orthorhombic Rh3Fe2Cr (Cmmm, No. 65) | GGA-PBEsol (remark: doubtful) | volume 12.5 Å³/atom
orthorhombic ordered Hf0.5Ti0.5MoN (Imma, No. 74) | GGA-PBEsol | volume 12.3 Å³/atom
La2Ir2Pt4Zn (C2/m) | PET-OMAD-S (machine-learned potential) | volume 18.4 Å³/atom
inverse perovskite Ba3GeO (Pnma, No. 62) | r2SCAN+rVV10 | volume 30.5 Å³/atom
tetragonal ZnLiFrSe2 (I-4m2, No. 119) | PET-MAD-S 1.6 (machine-learned potential) | volume 27.4 Å³/atom
orthorhombic GaZn3Cu (Cmcm, No. 63) | PET-OMAD-S (machine-learned potential) | volume 14.1 Å³/atom
orthorhombic InAl2Cu9 (Immm, No. 71) | PET-OMat-S (machine-learned potential) | volume 13.0 Å³/atom
Co3Si2 (P-3m1) | PET-OMat-S (machine-learned potential) | volume 11.6 Å³/atom
orthorhombic iron diantimonide (Pnnm, No. 58) | PET-OMat-S (machine-learned potential) | volume 20.4 Å³/atom; vs expt.: volume = 20.94 Å³/atom (diffraction)
hexagonal FeZr6As2 (P-62m, No. 189) | r²SCAN | volume 19.3 Å³/atom
monoclinic Sn2Ga6Cu3Ca3Si (C2, No. 5) | GGA-PBEsol | volume 19.2 Å³/atom
Ca2PdCuP2 (Amm2) | GGA-PBEsol | volume 18.8 Å³/atom
rhombohedral ordered Mg0.5Cd0.5SnO3 (R3, No. 146) | vdW-DF3-opt2 | volume 12.3 Å³/atom
CsNa2CuO2 (Fmmm) | HSE | volume 18.0 Å³/atom
tetragonal NiRuTi2Sb2 (I-42d, No. 122) | r²SCAN | volume 18.1 Å³/atom
tetragonal Cu4PbBaO4 (I-4m2, No. 119) | r²SCAN | volume 15.8 Å³/atom
tetragonal AgCoZr4 (P4/mcc, No. 124) | GGA-PBEsol | volume 19.2 Å³/atom
BaCu2InSeS3 (Cm) | MACE-MPA-0 (machine-learned potential) | volume 24.0 Å³/atom
orthorhombic AlZn2AgO4 (Fmm2, No. 42) | r²SCAN | volume 12.2 Å³/atom
orthorhombic CoZrHf2 (Cmc2_1, No. 36) | r2SCAN+rVV10 | volume 19.1 Å³/atom
trigonal HgZn5Se4Te2 (P31m, No. 157) | r²SCAN | volume 25.7 Å³/atom
hexagonal germanium monoselenide (P6_3/mmc, No. 194) | GGA-PBEsol | volume 21.7 Å³/atom; vs expt.: GeSe (Pnma): volume = 22.57 Å³/atom (diffraction)
tetragonal AlPd3 (I4/mcm, No. 140) | EAM (force field) (remark: doubtful) | volume 15.2 Å³/atom
tetragonal hafnium diantimonide (P4/nmm, No. 129) | r2SCAN+SOC | volume 24.2 Å³/atom; vs expt.: HfSb2 (Pnnm): volume = 24.00 Å³/atom (diffraction)